Calculated properties

1. ordered In$_{0.5}$Ga$_{0.5}$N in P$\bar{4}$m2, no. 115, (001) in-plane biaxial strain of -2%: DFT (PBE) lattice constant a 3.312 angstrom, c-axis lattice parameter 4.949 angstrom, density 6.500 g cm⁻³, avg. NN distance r$_{NN}$ 2.028 angstrom, shortest Ga–X distance (X in the first shell) 1.985 angstrom, longest Ga bond length in the first coordination shell 1.985 angstrom
2. Bi$_{2}$S$_{3}$ in R$\bar{3}$m, no. 166: PBE+D3(BJ) C$_{33}$ 41.26 GPa, C$_{44}$ 24.00 GPa, isotropic Poisson ratio (VRH) 0.238
3. CdMnTe$_{2}$ in P$\bar{3}$m1, no. 164: DFT (PBE) magnetic moment 1.21 μ_B/atom
4. Pd$_{5}$CoBr$_{2}$, atomically thin sheet: DFT (PBEsol) DOS within ~0.2 eV of E$_{F}$ 1.217 states/eV per atom, spin polarisation of the electronic states near the Fermi level -51.99 %, largest on-site spin moment 2.296 μB
5. Fe2MnNiB2 in Fmm2: PET-OMat-S (machine-learned potential) shear modulus (VRH average) 121.2 GPa, Young's modulus (Voigt–Reuss–Hill average) 308.0 GPa
6. Ga3AlO6 in Cm: PBE+D3(BJ) volume 10.7 A^3/atom
7. TiZrSr$_{2}$O$_{6}$ in P4/mbm, no. 127: DFT (PBE) formation enthalpy -3.19 eV atom⁻¹
8. HfO$_{2}$ in Pca2$_{1}$, no. 29, (010) in-plane biaxial strain of +0.8%: PET-OMat-S (machine-learned potential) volume 11.4 A^3/atom; vs experimental value: unstrained HfO2 (P21/c): volume = 11.53 Å³/atom (diffraction)
9. GeSi5 in I-4m2, at 4 GPa: TPSS volume 19.9 A^3/atom
10. sellaite (MgF$_{2}$), (001) in-plane biaxial strain of -3.6%: PBE+D3 E$_{strained}$ − E$_{unstrained}$ 16.84 meV/atom, average in-plane normal stress (+ tensile, − compressive) -6.918 GPa
11. Ba2GaTaO6 in Fm-3m: LAK calculated minimum direct energy gap 4.688 eV
12. alpha-GeTe in R3m, at 3 GPa: SCAN calculated energy band gap 0.20 eV; vs experimental value: GeTe (R3m) at ambient pressure: optical gap = 0.8 eV (crystalline, approximate absorption edge, probably Burstein-shifted above the true gap)